Simulation summary

ZrMoPtSe6 (R3) | PW91 (remark: doubtful: it includes the strain energy of another functional's geometry) | ΔHf: -0.62 eV/atom
TaVO5 (Pm) | PET-OMAD-S (machine-learned potential) | V/N: 12.4 A^3/atom; vs measured: TaVO5 (Pnma): volume 16.19 Å³/atom (diffraction)
AuZnAl (F-43m) | rSCAN | V/N: 18.2 A^3/atom
ZrPd4Te5Se5 (P3m1) | vdW-DF-cx | V/N: 23.3 A^3/atom
Na3HF2 (C2/m) | GGA-PBE | V/N: 13.3 A^3/atom
In4GaAl2P7 (R3m), under uniaxial strain of +1.5% in the [11-20] direction | GGA-PBE | directional harmonic mean hole mass ⟨1/mh*⟩⁻¹: 0.193 m_e | strain energy: 1.567 meV/atom | axial stress under uniaxial loading (tensile positive): 1.410 GPa
CdMnSeTe (R-3m) | PET-OMat-S (machine-learned potential) (remark: doubtful: it relaxed to a cell whose proportions differ from the given one's by over 8%) | elastic stiffness coefficient c44: 21.84 GPa
MgZnAl4O8 (Cm), (001)-plane biaxial strain: +0.75% | r²SCAN | strain energy: 0.889 meV/atom | average in-plane stress (σxx + σyy)/2 (tensile > 0): 2.204 GPa